DFT results

r2SCAN run on GdPtAu (Pnma) finished: mass density = 14.45 g/cm3, decomposition energy (negative if stable) = 105 meV atom⁻¹, cohesive energy of the solid = 5.28 eV atom⁻¹, Fermi-level density of states = 0.38 per eV per atom
r2SCAN run on LuNi2Be3 (P6/mmm) finished: cell volume per atom = 11.7 A^3/atom
HSE06 run on CdTiO3 (Pna21) finished: theoretical energy gap = 3.98 eV [expt.: CdTiO3 (Pnma): band gap = 2.8 eV (powder, diffuse reflectance)]
r2SCAN run on NaTlF4 (I41/amd) (remark: without LO-TO splitting) finished: ω_max(Γ) = 448 1/cm
r2SCAN run on Zr5Nb2O12 (Imm2) finished: cell volume per atom = 13.2 A^3/atom
r2SCAN0 run on Cs(PF6)Ar2 (Fm-3m) finished: magnetic moment per atom = 0.00 μ_B/atom
HSE06 run on MgAl2O(BO3)2 (P-31c) finished: ΔEf = -2.87 eV atom⁻¹
r2SCAN run on Na4MgO3 (P-1) finished: magnetic moment per atom = 0.00 μ_B/atom
HSE06 run on LaHfN2F (Imma) finished: theoretical minimum direct energy gap = 2.69 eV, mass density = 8.37 g/cm3
r2SCAN run on delta-Ni2Al3 (P-3m1) finished: K0 = 146 GPa
r2SCAN run on TaVO5 (P4/n) finished: cell volume per atom = 13.0 A^3/atom [expt.: TaVO5 (Pnma): volume = 16.19 Å³/atom (diffraction)]
r2SCAN run on Rb2LuYO4 (P2/m) finished: ΔEf = -2.95 eV atom⁻¹
r2SCAN run on Rb3InSn4 (Cmcm) finished: magnetic moment per atom = 0.00 μ_B/atom
r2SCAN run on LiOsO3 (R-3c) finished: theoretical minimum direct energy gap = 0.87 eV
r2SCAN+rVV10 run on Ag3CuVO4 (P-1) finished: magnetic moment per atom = 0.00 μ_B/atom
HSE06 run on TlTaKrCl6 (F-43m) finished: theoretical energy gap = 3.91 eV
HSE06 run on BeAlF5 (P4/n) finished: theoretical minimum direct energy gap = 10.87 eV
r2SCAN+rVV10 run on Hg3TaSe2F6 (P-3m1) finished: ΔEf = -2.02 eV atom⁻¹
r2SCAN run on Ba2SrNb2O8 (P21) finished: ΔEf = -3.15 eV atom⁻¹
r2SCAN run on ScAlO3 (R-3) finished: magnetic moment per atom = 0.00 μ_B/atom
PBE run on Na3Cr4O8 (R3m) finished: ΔEf = -1.86 eV atom⁻¹
r2SCAN+rVV10 run on ScCrS3 (R-3) finished: maximum on-site magnetic moment = 2.74 Bohr magnetons, saturation magnetisation μ_0M_s = 0.37 T, magnetic energy difference ΔE = E_other − EFM (lowest-energy other order) = 2 meV per magnetic atom
r2SCAN run on Yb2Zn3Ge3 (C2/m) finished: magnetic moment per atom = 0.00 μ_B/atom
r2SCAN+rVV10 run on KAu2I3 (C2/m) finished: K0 = 12 GPa
r2SCAN+rVV10 run on AcZn2GeSi (P4/nmm) finished: theoretical energy gap = 0.00 eV
r2SCAN run on NbRuIrSi (Cmc21) finished: ΔEf = -0.67 eV atom⁻¹
HSE06 run on RbTa(PO4)2 (R-3) finished: theoretical energy gap = 5.43 eV
r2SCAN run on Tl2Cd3(CN2)4 (C2/m) finished: magnetic moment per atom = 0.00 μ_B/atom
HSEsol run on Na2HgGeTe4 (I-42m) finished: ΔEf = -0.50 eV atom⁻¹
PBE run on B3PO6 (C2) finished: mass density = 0.76 g/cm3, decomposition energy (negative if stable) = 69 meV atom⁻¹, cohesive energy of the solid = 6.27 eV atom⁻¹
r2SCAN run on Zn2AuGaO4 (R-3m) finished: ΔEf = -1.45 eV atom⁻¹
AFQMC on cohesion (with the RPA's size correction) run on Ca2Si (Fm-3m) finished: AFQMC cohesive energy = 3.28 eV atom⁻¹, relative correlation contribution to the cohesive energy = 38 %